{"formula": "SnAsSe3", "case": "sheet, +1.2% uniaxial strain in its plane, at right angles to a shortest lattice vector", "xc": "PBEsol", "nearest-neighbor distance averaged over all atoms [angstrom]": 2.483, "out-of-plane distance between the outermost atoms [angstrom]": 3.554, "shortest bond length from Se to its first coordination sphere [angstrom]": 2.378, "longest center-to-vertex distance in the Se coordination polyhedron [angstrom]": 2.389, "in-plane strain perpendicular to the loading direction [%]": -0.854}
{"formula": "hexagonal CrSi2", "sg": "P6422, no. 181", "xc": "PBEsol", "electron effective mass [m_0]": 0.80, "measured": "electron mass = 20.2 m_e (C40, density-of-states)"}
{"formula": "cubic CaGd2O4", "sg": "Fd-3m, no. 227", "xc": "PBE+U", "ΔH_f [eV atom⁻¹]": -3.66}
{"formula": "tetragonal ordered CaZr0.5Ti0.5O3", "sg": "I4/m, no. 87", "xc": "PBE", "ΔH_f [eV atom⁻¹]": -3.20}
{"formula": "monoclinic ScInAlN3", "sg": "Cm, no. 8", "xc": "SCAN", "computed energy band gap [eV]": 2.41}
{"formula": "orthorhombic LaSO", "sg": "Cmce, no. 64", "case": "-1.5% uniaxial strain along [100]", "xc": "PBEsol", "longest center-to-vertex distance in the La coordination polyhedron [angstrom]": 2.402, "average transverse strain [%]": 0.393}
{"formula": "SiGe9", "sg": "Cm", "xc": "PBE", "ΔH_f [eV atom⁻¹]": 0.01}
{"formula": "Laves phase CsBi2", "sg": "Fd-3m, no. 227", "case": "on the lattice of RbBi2", "xc": "PET-OMat-S (machine-learned potential)", "G_Hill [GPa]": 16.40, "Young's modulus (Voigt–Reuss–Hill average) [GPa]": 42.44, "elastic stiffness constant C11 [GPa]": 57.68, "elastic stiffness constant C12 [GPa]": 22.68, "elastic stiffness constant C44 [GPa]": 15.70, "ν_H": 0.294}
{"formula": "monoclinic ordered Ge0.2Si0.8C", "sg": "Cm, no. 8", "xc": "PBE", "shortest bond length from Si to its first coordination sphere [angstrom]": 1.887, "longest center-to-vertex distance in the Si coordination polyhedron [angstrom]": 1.911}
{"formula": "monoclinic TaSbO5", "sg": "Pm, no. 6", "xc": "PBE+U", "directionally averaged hole effective mass (harmonic mean) [m_0]": 2.044}
{"formula": "SnSb", "sg": "Pmna", "case": "-3% biaxial strain in the (001) plane", "xc": "PBE", "half-trace of the in-plane stress tensor (compression negative) [GPa]": -2.393}
{"formula": "PtCoNi2Si2", "sg": "P3m1", "xc": "PET-OMat-S (machine-learned potential)", "compression modulus [GPa]": 211}
{"formula": "wurtzite Si0.5Ge0.5", "case": "-1.5% uniaxial strain along [11-20]", "xc": "Tersoff (force field)", "volume [Å3/atom]": 21.1}
{"formula": "tetragonal Pb2HfRuO6", "sg": "I4mm, no. 107", "xc": "PBE", "remark": "doubtful: it includes the strain energy of another functional's geometry", "ΔH_f [eV atom⁻¹]": -1.79}
{"formula": "orthorhombic PdPt2Se3", "sg": "Cmc21, no. 36", "xc": "r2SCAN+rVV10", "near-Fermi-level density of states (DOS, window half-width ≈ 0.4 eV) [states/eV per atom]": 0.533}
{"formula": "KTlAl2F8", "sg": "Cmmm", "case": "+2% biaxial strain in the (001) plane", "xc": "revPBE", "electron effective mass [m_0]": 0.80}
{"formula": "tetragonal La2CoO4", "sg": "I4/mmm, no. 139", "case": "-1% biaxial strain in the (001) plane", "xc": "PBEsol", "computed energy band gap [eV]": 0.00}
{"formula": "hexagonal ordered W0.5Mo0.5Te2", "sg": "P-6m2, no. 187", "xc": "rev-vdW-DF2", "remark": "doubtful", "directionally averaged hole effective mass (harmonic mean) [m_0]": 1.419}
{"formula": "Nb3TiO8", "sg": "P2/m", "case": "-1.5% uniaxial strain along [001]", "xc": "LDA", "near-Fermi-level density of states (DOS, window half-width ≈ 0.4 eV) [states/eV per atom]": 0.469}
{"formula": "monoclinic Mg4ZrSnO8", "sg": "P2/m, no. 10", "case": "+1.5% biaxial strain in the (001) plane", "xc": "r²SCAN", "electron effective mass [m_0]": 0.43}
{"formula": "tetragonal SnSrHf2O6", "sg": "P4/mmm, no. 123", "xc": "SevenNet-0 (machine-learned potential)", "compression modulus [GPa]": 171}
{"formula": "monoclinic BaBiO3", "sg": "C2/m, no. 12", "xc": "PBE+D4", "volume [Å3/atom]": 17.2, "measured": "volume = 16.51 Å³/atom (diffraction)"}
{"formula": "rhombohedral ordered In0.5Ga0.5P0.5Sb0.5", "sg": "R3m, no. 160", "case": "-1.5% uniaxial strain along [11-20]", "xc": "PBEsol", "a-axis length [angstrom]": 4.218, "c lattice constant [angstrom]": 21.19, "crystal density [g/cm^3]": 5.204, "nearest-neighbor distance averaged over all atoms [angstrom]": 2.543, "shortest bond length from Ga to its first coordination sphere [angstrom]": 2.496, "longest center-to-vertex distance in the Ga coordination polyhedron [angstrom]": 2.649}
{"formula": "SnPtS4", "case": "two-dimensional (2D) nanosheet", "xc": "PBE", "a-axis length [angstrom]": 3.638, "length of lattice vector b [angstrom]": 6.286, "nearest-neighbor distance averaged over all atoms [angstrom]": 2.437, "out-of-plane distance between the outermost atoms [angstrom]": 2.810, "shortest bond length from S to its first coordination sphere [angstrom]": 2.406, "longest center-to-vertex distance in the S coordination polyhedron [angstrom]": 2.588}